Calculated properties

- LaRu2Ge2 (I4/mmm, No. 139), +1% equibiaxial strain in (110): MACE-MPA-0 (machine-learned potential) (remark: without LO-TO splitting) highest zone-center phonon frequency 252 cm⁻¹
- MnTaN2 (P-6m2, No. 187): PET-OMat-S (machine-learned potential) (remark: not the ground state; without LO-TO splitting) highest zone-center phonon frequency 528 cm⁻¹
- TiTaRu2 (P4/mmm, No. 123), at p = 8 GPa: MACE-MPA-0 (machine-learned potential) (remark: without LO-TO splitting) highest zone-center phonon frequency 291 cm⁻¹
- Rb3As5O9 (P31m): DFT-r2SCAN (remark: without LO-TO splitting) highest zone-center phonon frequency 853 cm⁻¹
- WCoSi4 (P4/mmm, No. 123): DFT-PBE (remark: without LO-TO splitting) highest zone-center phonon frequency 424 cm⁻¹
- B2 CoAl (Pm-3m), at 6 GPa: AM05 (remark: without LO-TO splitting) highest zone-center phonon frequency 368 cm⁻¹
- indium monosulfide (P63/mmc, No. 194): r2SCAN+D3(BJ) (remark: without LO-TO splitting) highest zone-center phonon frequency 298 cm⁻¹ [measured: InS (Pnnm): highest zone-centre phonon = 317.6 cm⁻¹ (single crystal, 300 K, Raman scattering)]
- HgTe (F-43m): PBE+D3 (remark: without LO-TO splitting) highest zone-center phonon frequency 113 cm⁻¹ [measured: HgTe (zinc blende, F-43m): highest zone-centre phonon = 116 cm⁻¹ (film, 1.5 K, resonant Raman scattering)]
- magnesium silicon arsenide (R-3m, No. 166), +3% equibiaxial strain in (0001): DFT-PBE (remark: without LO-TO splitting) highest zone-center phonon frequency 278 cm⁻¹
- niobium disulfide (P63/mmc, No. 194): DFT (LDA) (remark: without LO-TO splitting) highest zone-center phonon frequency 416 cm⁻¹ [measured: NbS2 (3-layer polytype, R3m): highest zone-centre phonon = 450 cm⁻¹ (Raman spectroscopy)]
- In3P2Sb (P3m1, No. 156): AM05 (remark: without LO-TO splitting) highest zone-center phonon frequency 313 cm⁻¹ [measured: In3P2Sb (alloy, F-43m): highest zone-centre phonon = 295 cm⁻¹ (film, room-temperature Raman scattering)]
- Al2PSb (P-4m2, No. 115), ε_[100] = -1.2%, uniaxial: DFT-PBE (remark: without LO-TO splitting) highest zone-center phonon frequency 380 cm⁻¹
- HfWCN (P3m1, No. 156): PET-OMat-S (machine-learned potential) (remark: without LO-TO splitting) highest zone-center phonon frequency 723 cm⁻¹
- K3Cl2Br (P-3m1, No. 164): DFT-PBE (remark: without LO-TO splitting) highest zone-center phonon frequency 121 cm⁻¹
- h-boron nitride (P63/mmc, No. 194): optB88-vdW (remark: without LO-TO splitting) highest zone-center phonon frequency 1353 cm⁻¹ [measured: highest zone-centre phonon = 1367 cm⁻¹ (hexagonal, AA' stacking, infrared spectroscopy)]
- AgAl3 (P4/mmm, No. 123), lattice parameters set to CuAl3 values: DFT-r2SCAN (remark: without LO-TO splitting) highest zone-center phonon frequency 376 cm⁻¹
- 1T-titanium diselenide (P-3m1, No. 164), +1.5% biaxial strain parallel to (0001), zero out-of-plane strain: PBE+D3(BJ) (remark: without LO-TO splitting) highest zone-center phonon frequency 301 cm⁻¹
- GaInAsSb (Pmm2, No. 25): PET-OMat-S (machine-learned potential) (remark: without LO-TO splitting) highest zone-center phonon frequency 210 cm⁻¹
- AlGaN2 (P3m1, No. 156): DFT-PBEsol (remark: without LO-TO splitting) highest zone-center phonon frequency 700 cm⁻¹
- FeCo2Ni4Ag (Pmm2): MACE-MPA-0 (machine-learned potential) (remark: without LO-TO splitting) highest zone-center phonon frequency 248 cm⁻¹
- CsScNb2O7 (P4/mmm): MACE-MPA-0 (machine-learned potential) (remark: without LO-TO splitting) highest zone-center phonon frequency 868 cm⁻¹
- BaAl2TiO6 (R32, No. 155): SevenNet-l3i5 (machine-learned potential) (remark: without LO-TO splitting) highest zone-center phonon frequency 780 cm⁻¹
- naquite (iron monosilicide): PET-OMAD-S (machine-learned potential) (remark: without LO-TO splitting) highest zone-center phonon frequency 467 cm⁻¹ [measured: highest zone-centre phonon = 466 cm⁻¹ (cubic, single crystal, 20 K, infrared reflectivity with Kramers-Kronig analysis)]
- AlTaN2O (C2/m, No. 12): SevenNet-l3i5 (machine-learned potential) (remark: without LO-TO splitting) highest zone-center phonon frequency 795 cm⁻¹
- Pb2SSe (R-3m, No. 166), ε_[1-100] = -1.5%, uniaxial: DFT-PBE (remark: without LO-TO splitting) highest zone-center phonon frequency 184 cm⁻¹
- gallium(III) sulfide (R-3c, No. 167): DFT-PBE (remark: without LO-TO splitting) highest zone-center phonon frequency 346 cm⁻¹ [measured: Ga2S3 (Cc): highest zone-centre phonon = 407 cm⁻¹ (powder, Raman scattering)]
- ZnAl2SnO6 (P-3m1, No. 164), -2% equibiaxial strain in (0001): SevenNet-l3i5+D3(BJ) (machine-learned potential) (remark: without LO-TO splitting) highest zone-center phonon frequency 892 cm⁻¹
- TiTaAl6 (P4/mmm, No. 123): PET-OMat-S (machine-learned potential) (remark: without LO-TO splitting) highest zone-center phonon frequency 351 cm⁻¹
- ScTaGa2As2 (F222, No. 22): SevenNet-l3i5 (machine-learned potential) (remark: without LO-TO splitting) highest zone-center phonon frequency 259 cm⁻¹
- nickel monoboride (P63/mmc, No. 194), +3% biaxial strain parallel to (0001), zero out-of-plane strain: DFT-PBEsol (remark: without LO-TO splitting) highest zone-center phonon frequency 1019 cm⁻¹
- diamond cubic Si (Fd-3m): RPBE (remark: without LO-TO splitting) highest zone-center phonon frequency 498 cm⁻¹ [measured: highest zone-centre phonon = 521 cm⁻¹ (diamond, Raman scattering)]
- cobalt ditelluride, nanosheet: PET-OMat-S (machine-learned potential) (remark: without LO-TO splitting) highest zone-center phonon frequency 212 cm⁻¹